Computed values

Experiment gives AlAs (F-43m) a volume of 22.67 Å³/atom (diffraction). Within SG4, WZ aluminium arsenide is found to have an atomic volume of 23 Å³ per atom.
AgZnGa (I4mm, tetragonal) was studied in PBEsol, where its atomic volume equals 16 Å³ per atom.
Nb₃Ru (Cmcm, orthorhombic) was studied in PBEsol, where its atomic volume equals 16 Å³ per atom.
Zn₂BiSbN₄ (Pmn2₁, orthorhombic) was studied in HSE06, where its atomic volume equals 15 Å³ per atom.
SrMg₂Zn₂ (I4/mmm, tetragonal) was studied in r2SCAN+rVV10, where its atomic volume equals 24 Å³ per atom.
Within HSE06, La2Cr2CSi2 (I4/mmm) is found to have an atomic volume of 19 Å³ per atom.
CuAg3Cd2Sn2Se8 (C2) was studied in PET-OMat-S (machine-learned potential), where its atomic volume equals 28 Å³ per atom.
Within r2SCAN, ordered Ag₂Sn₀.₅Si₀.₅STe₂ (Cm, monoclinic) is found to have an atomic volume of 28 Å³ per atom.
MnPdNiGa (I4̄m2, tetragonal) was studied in r2SCAN, where its atomic volume equals 13 Å³ per atom.
La₂Ni₂O₅ (P4₂/m, tetragonal) was studied in HSE06, where its atomic volume equals 13 Å³ per atom.
Within PET-OMat-S (machine-learned potential), NdTeCl (P4/nmm, tetragonal) is found to have an atomic volume of 28 Å³ per atom.
ordered Ga₀.₅Al₀.₁₂₅In₀.₃₇₅As₀.₅Sb₀.₅ (Cm, monoclinic) was studied in PBEsol, where its atomic volume equals 28 Å³ per atom.
Within r2SCAN, Sc₅CuS₈ (F4̄3m, cubic) is found to have an atomic volume of 21 Å³ per atom.
Within HSE06, HfSe4 (P4/mcc) is found to have an atomic volume of 25 Å³ per atom.
Within PET-OMat-S (machine-learned potential), Mg₂Ga₂Al₃ (C2/m, monoclinic) is found to have an atomic volume of 19 Å³ per atom.
Sc₄Cu₂ZnAl (R3̄m, rhombohedral) was studied in PET-MAD-S 1.6 (machine-learned potential), where its atomic volume equals 18 Å³ per atom.
Within PET-MAD-S 1.6 (machine-learned potential), Cu6V2S4Te3Se (Cm) is found to have an atomic volume of 22 Å³ per atom.
Within r2SCAN, ScInGa2N4 (C2/m) is found to have an atomic volume of 11 Å³ per atom.
CaRh₃Ge₂ (P6/mmm, hexagonal) was studied in HSE06, where its atomic volume equals 17 Å³ per atom.
Within MS-PBEl, Sc₂Zr₆SO (Fm3̄m, cubic) is found to have an atomic volume of 21 Å³ per atom.
Within r2SCAN+D3(BJ), HfSTe (P3m1, trigonal) is found to have an atomic volume of 27 Å³ per atom.
Experimentally, BaNiO3 (P63/mmc) has a volume of 13.20 Å³/atom (diffraction). 2H-barium nickel trioxide was studied in PET-OMAD-S (machine-learned potential), where its atomic volume equals 13 Å³ per atom.
MgFe₄Sn₆ (I4̄2m, tetragonal) was studied in r2SCAN, where its atomic volume equals 20 Å³ per atom.
Within PET-OMat-S (machine-learned potential), Tl2ReCl2Br4 (C2/m) (remark: not the ground state) is found to have an atomic volume of 32 Å³ per atom.
NiOsAl₄B₄ (P4/m, tetragonal) was studied in PBEsol, where its atomic volume equals 10 Å³ per atom.
Sc₄P₃S (Cmmm, orthorhombic) was studied in HSE06, where its atomic volume equals 18 Å³ per atom.
Within r2SCAN+D3(BJ)+SOC, CaPtSi (P2₁3, cubic) is found to have an atomic volume of 21 Å³ per atom.
Within PBEsol, V₂Rh₂In (I4/mmm, tetragonal) is found to have an atomic volume of 15 Å³ per atom.
zinc perrhenate (ZnRe₂O₈) (P3̄m1, trigonal) was studied in SevenNet-l3i5+D3(BJ) (machine-learned potential), where its atomic volume equals 16 Å³ per atom.
Sr₆AgMg (Fmmm, orthorhombic) was studied in MACE-MPA-0 (machine-learned potential), where its atomic volume equals 44 Å³ per atom.
Within SG4, LuScMn₄C₄ (F222, orthorhombic) is found to have an atomic volume of 11 Å³ per atom.
Within HSE06, ordered BaTe₀.₂₅Se₀.₇₅ (Im3̄m, cubic) is found to have an atomic volume of 33 Å³ per atom.